## Sc2C in P-3m1, +0.5% biaxial strain in the (0001) plane
r²SCAN results
minimum optical phonon frequency ω_min at the Γ point (imaginary modes negative): 202.4 cm^-1

## CuAgAl2Se2Te2 in P1
PET-OMAD-S (machine-learned potential) results
formation enthalpy: -0.41 eV atom⁻¹

## GaAl3N3As in Cm, at a pressure of 8 GPa
LDA results
cell volume per atom: 12.3 Å^3/atom

## In3AlSb2As2 in C2
vdW-DF3-opt1 results
cell volume per atom: 29.8 Å^3/atom

## Rb2CaCd2Te4 in C2/m
GGA-PBEsol results
transverse acoustic velocity vT in polycrystalline form: 1.531 km/s
Debye characteristic temperature from elastic data: 154.8 K

## chalcopyrite CuBSe2 in I-42d, -4.5% uniaxial strain along [001]
PET-OMAD-S+D3(BJ) (machine-learned potential) results
average lattice thermal conductivity at room temperature: 7.031 W/(m·K)
basal-plane (⊥ c) lattice thermal conductivity at room temperature: 7.007 W/(m·K)
lattice thermal conductivity κL along c at room temperature: 7.078 W/(m·K)
isotropic average of the lattice thermal conductivity tensor at room temperature in the absence of isotopic disorder: 7.413 W/(m·K)

## WZrGe2 in P-6m2
GGA-PBEsol results
formation enthalpy: -0.19 eV atom⁻¹

## NbRu in Pmmn
SG4 results
cell volume per atom: 15.6 Å^3/atom
observed: NbRu (P4/mmm): volume 15.21 Å³/atom (diffraction)

## CaCuP in P63/mmc
GGA-PBEsol results
cell volume per atom: 17.8 Å^3/atom

## beta′-molybdic anhydride, biaxial ε∥ = -1%, (001) plane
HSE06 results
calculated minimum direct band gap: 2.620 eV
observed: MoO3 (orthorhombic alpha-MoO3, Pnma): smallest direct gap 3.2 eV (nanostructure, diffuse reflectance spectroscopy)

## CaAg3Ga in I4mm, on the lattice of SrAg3Ga
r²SCAN results
avg. NN distance rNN: 2.728 angstrom
⟨dNN⟩ (Ca site, 18-fold coordination): 3.549 angstrom

## LaCoPoO6 in P312, biaxial ε∥ = +4.5%, (0001) plane
r²SCAN results
lattice parameter along the a axis: 5.424 angstrom
unit-cell parameter c: 4.997 angstrom
density: 6.558 g/cc
avg. NN distance rNN: 2.012 angstrom
minimum first-shell coordination distance d_min of La: 2.471 angstrom
distance from lanthanum to the furthest atom in its first coordination sphere: 2.471 angstrom

## PdAlSb in F-43m, on the lattice of NiAlSb
optPBE-vdW results
density of states within about 0.2 eV of the Fermi energy: 0.255 states/eV per atom
Fermi-surface average of vF: 8.294 10⁵ m/s

## GaAlP2 in I-42d
PBEsol+D3(BJ) results
formation enthalpy: -0.43 eV atom⁻¹

## KInS in P21/m, +3% (001) biaxial strain, out-of-plane dimension fixed
GGA-PBEsol results
static dielectric constant κ: 15.5

## ScInW2O8 in P-3m1, at a pressure of 2 GPa
GGA-PBEsol results
remark: without LO-TO splitting
highest-frequency Γ mode without LO–TO splitting: 1010 cm^-1